tetragonal Nb4TaC5 (niobium tantalum carbide) (I4/m, #87), lattice fixed to that of Hf4TaC5 | HSE06 | theoretical electronic band gap: 0.00 eV
PbHgSe2 (Amm2), at 4 GPa | SCAN | theoretical electronic band gap: 0.00 eV
CO2 phase III, uniaxial [100] strain of -2.4% | LDA | theoretical electronic band gap: 6.32 eV
rhombohedral Pd-Pb compound Pd3Pb4 (R-3m, #166), lattice fixed to that of Pd3Sn4 | optB88-vdW | theoretical electronic band gap: 0.00 eV
triclinic C13H16Ru (P-1, #2), at 4 gigapascals | r²SCAN0 | theoretical electronic band gap: 5.05 eV
tetragonal YNbO4 (yttrium niobium oxide) (I41/amd, #141) | HSE06 | theoretical electronic band gap: 5.68 eV; vs experiment: YNbO4 (monoclinic fergusonite, C2/c): band gap = 4.55 eV (powder, UV-vis diffuse reflectance)
orthorhombic Ru-Co-Ag-Al compound Ru2CoAgAl6 (Amm2, #38), at 10 gigapascals | r2SCAN | theoretical electronic band gap: 0.00 eV
tetragonal HfTiGe (hafnium titanium germanide) (P4/nmm, #129), biaxially strained by +3% in the (110) plane, cell otherwise fixed | PBEsol | theoretical electronic band gap: 0.00 eV